{"compound": "Li3S3Sb", "space_group": "R-3, no. 148", "system": "point defect Si_Sb, 1 in 4", "method": "r²SCAN+D3(BJ)", "computed largest eigenvalue gap in the neighborhood of the Fermi level [eV]": 1.439, "computed energy separation between the highest filled and lowest empty states [eV]": 1.439}
{"compound": "Zr3TiO8", "space_group": "Cmmm", "system": "Sc substituting for Zr (site 1 of 2), 1 in 6", "method": "GGA-PBEsol", "computed largest eigenvalue gap in the neighborhood of the Fermi level [eV]": 2.742, "computed energy separation between the highest filled and lowest empty states [eV]": 0.000}
{"compound": "melilite-type Ge2OS6Sr2Zn", "method": "mBJ", "computed largest eigenvalue gap in the neighborhood of the Fermi level [eV]": 3.638, "computed energy separation between the highest filled and lowest empty states [eV]": 3.638, "measured": "band gap = 3.0 eV (tetragonal)"}
{"compound": "Bi3InSb2Te9", "system": "neutral point defect V_Te (site 7 of 9) in a sheet, 30-atom cell", "method": "r²SCAN+rVV10", "computed largest eigenvalue gap in the neighborhood of the Fermi level [eV]": 0.477, "computed energy separation between the highest filled and lowest empty states [eV]": 0.477}
{"compound": "Ag6TaNbS8", "space_group": "P-4m2", "method": "HISS", "computed largest eigenvalue gap in the neighborhood of the Fermi level [eV]": 2.971, "computed energy separation between the highest filled and lowest empty states [eV]": 2.971}
{"compound": "BaV2O6", "space_group": "C222", "system": "Ti substituting for V (site 1 of 2), 1 in 6", "method": "DD-r²SCANH", "computed largest eigenvalue gap in the neighborhood of the Fermi level [eV]": 3.919, "computed energy separation between the highest filled and lowest empty states [eV]": 3.919, "net spin magnetic moment per cell [Bohr magnetons]": 1, "maximum site-projected spin moment [Bohr magnetons]": 0.530}
{"compound": "Bi2OS2", "space_group": "Ibam", "method": "HLE17", "computed largest eigenvalue gap in the neighborhood of the Fermi level [eV]": 1.903, "computed energy separation between the highest filled and lowest empty states [eV]": 1.903, "measured": "Bi2OS2 (P4/nmm): optical gap = 0.99 eV (from a Tauc plot that assumes a direct transition, at an unstated temperature, by diffuse reflectance, on a powder)"}
{"compound": "S5SeZn6", "space_group": "Cm, no. 8", "system": "neutral point defect Zn_i, 36-atom cell", "method": "vdW-DF2", "computed largest eigenvalue gap in the neighborhood of the Fermi level [eV]": 0.705, "computed energy separation between the highest filled and lowest empty states [eV]": 0.665}
{"compound": "Ruddlesden–Popper O7Sr3Ti2", "space_group": "I4/mmm, no. 139", "system": "point defect Co_Ti, 1 in 4", "method": "r²SCAN", "computed largest eigenvalue gap in the neighborhood of the Fermi level [eV]": 0.663, "computed energy separation between the highest filled and lowest empty states [eV]": 0.000, "measured": "undoped O7Sr3Ti2 (I4/mmm): band gap = 3.22 eV (powder, photoelectrochemical photocurrent spectrum)"}
{"compound": "Bi2O2Se", "space_group": "I4/mmm", "method": "SCAN0", "computed largest eigenvalue gap in the neighborhood of the Fermi level [eV]": 1.896, "computed energy separation between the highest filled and lowest empty states [eV]": 1.896}
{"compound": "CuNa5O2Te", "space_group": "P4/mmm, no. 123", "system": "neutral point defect V_Na (14-fold site), 36-atom cell", "method": "DD-RSH-CAM", "remark": "doubtful: the run may have ended in a false, metastable or unconverged electronic or spin state", "computed largest eigenvalue gap in the neighborhood of the Fermi level [eV]": 3.029, "computed energy separation between the highest filled and lowest empty states [eV]": 0.000, "maximum site-projected spin moment [Bohr magnetons]": 0.368}
{"compound": "Mg2GeO4", "space_group": "I41/amd", "system": "Ti substituting for Mg, 1 in 8", "method": "r²SCAN", "remark": "doubtful: the moment doesn't fit the electron count, so bands are partly filled on this k-mesh", "computed largest eigenvalue gap in the neighborhood of the Fermi level [eV]": 3.337, "computed energy separation between the highest filled and lowest empty states [eV]": 0.000, "measured": "Mg2GeO4 (spinel, Fd-3m): optical gap = 5.1 eV (film, spectroscopic ellipsometry)"}
{"compound": "benitoite-type BaO9Si4", "method": "HSE12s", "computed largest eigenvalue gap in the neighborhood of the Fermi level [eV]": 6.531, "computed energy separation between the highest filled and lowest empty states [eV]": 6.531}
{"compound": "F5Li2MoO", "space_group": "Cm, no. 8", "system": "neutral point defect F_i, 27-atom cell", "method": "r²SCAN+D3(BJ)-ATM", "computed largest eigenvalue gap in the neighborhood of the Fermi level [eV]": 2.865, "computed energy separation between the highest filled and lowest empty states [eV]": 1.200}
{"compound": "NiO6PbSr3", "space_group": "R-3c, no. 167", "system": "point defect F_O, 1 in 24", "method": "HSEsol", "computed largest eigenvalue gap in the neighborhood of the Fermi level [eV]": 1.105, "computed energy separation between the highest filled and lowest empty states [eV]": 0.742, "net spin magnetic moment per cell [Bohr magnetons]": 9, "maximum site-projected spin moment [Bohr magnetons]": 1.693}
{"compound": "ordered Rb1.5K0.5AuSb", "space_group": "Pm, no. 6", "system": "neutral point defect V_K, 32-atom cell", "method": "DD-r²SCANH", "remark": "doubtful: the k-mesh, or the interpolation on it, may be too coarse", "computed largest eigenvalue gap in the neighborhood of the Fermi level [eV]": 1.419}